{"formula": "titanium disulfide (TiS2)", "sg": "#141", "xc": "r²SCANh", "calculated maximum gap around the Fermi energy [eV]": 0.243, "calculated electronic gap between occupied and empty levels [eV]": 0.243, "experiment": "TiS2 (P-3m1): band gap 0.3 eV (give or take 0.1, an indirect gap, at an unstated temperature, by angle-resolved photoemission, on a nearly stoichiometric sample)"}